Calculated properties

According to HSE, Nd2O3 (neodymium oxide) (R-3c) (remark: 4f levels left out) has a calculated band gap of 5.21 eV. When Nd2O3 (P-3m1) is measured, the band gap is 4.4 eV.
According to HSE, Gd6Y6Al16Si3O48 (R3) has a calculated band gap of 5.38 eV.
At the HSE level, Sr3SnSe4 (I-43m) shows a calculated band gap of 2.65 eV.
At the HSE level, Ca3LaAs3 (R3c) shows a calculated band gap of 1.03 eV.
According to r²SCAN, Sc3Hf2Ga3 (P63/mcm) has a calculated band gap of 0.00 eV.
At the HSE level, Zr2TiGeO8 (I-4) shows a calculated band gap of 4.92 eV.
At the HSE06 with spin-orbit coupling level, MgCd2Te3 (Cc) shows a calculated band gap of 1.86 eV.
At the r2SCAN+rVV10 level, Ba3NiScSiO4 (P4/nmm) shows a calculated band gap of 0.00 eV.
At the HSE level, In3TaSe4 (I-43m) shows a calculated band gap of 2.19 eV.
At the HSE level, Cs5LaBi4Te10 (Cmcm) shows a calculated band gap of 1.87 eV.
According to HSE, SrPdO3 (C2/c) has a calculated band gap of 1.95 eV.
At the an optimally tuned hybrid with spin-orbit coupling level, Al39AsP40 (Cm) shows a calculated band gap of 2.17 eV.
According to HSE, Rb2Zn3O4 (C2/c) has a calculated band gap of 3.14 eV.
At the HSE level, monoclinic Ba2BiSbO6 shows a calculated band gap of 2.79 eV.
According to r²SCAN, Ba3Si2O7 (P63/mmc) has a calculated band gap of 3.53 eV.
At the HSE level, Ga2HfSe2S2 (R3m) shows a calculated band gap of 1.33 eV.
At the HSE level, Sr5Ru3H16 (R3m) shows a calculated band gap of 2.55 eV.
At the HSEsol level, MgGeO3 (magnesium metagermanate) (R3c) shows a calculated band gap of 4.94 eV. Experimentally, MgGeO3 (Pbca) has an optical gap of 5.68 eV (polycrystal, 295 K, diffuse reflectance).
At the r²SCAN level, W3Al5B (Cmcm) shows a calculated band gap of 0.00 eV.
According to HSE, In2GaAs3 (I-4m2) has a calculated band gap of 0.51 eV.
At the DD-RSH-CAM with spin-orbit coupling level, MgAlSbTe (Pca21) shows a calculated band gap of 2.48 eV.
According to HSE, Li2Cu2SiTe4 (Pnma) has a calculated band gap of 1.28 eV.
According to r²SCAN, Hg3Ga2S6 (P21) (NSP calculation) has a calculated band gap of 1.44 eV.
According to HSE, NaAlSe2 (Cc) has a calculated band gap of 3.29 eV.
At the r²SCAN level, RhV7S14 (P-3) shows a calculated band gap of 0.00 eV.
At the G0W0 with spin-orbit coupling level, In3GaN4 (I-42m) shows a calculated band gap of 0.70 eV.
According to r²SCAN, WPt10Au4 (C2/m) has a calculated band gap of 0.00 eV.
According to r²SCAN, HgZnF4 (I41/a) (NSP calculation) has a calculated band gap of 2.54 eV.
At the HSE06+D3 level, LiCd3InS5 (Pm) shows a calculated band gap of 2.11 eV.
According to HSE, Cs16PbTh7Se24 (Cm) has a calculated band gap of 1.29 eV.
At the r²SCAN level, SrBe2SiO5 (P31c) shows a calculated band gap of 5.53 eV.
According to r2SCAN+rVV10, LiAl5As4TeSe (Pmc21) has a calculated band gap of 2.19 eV.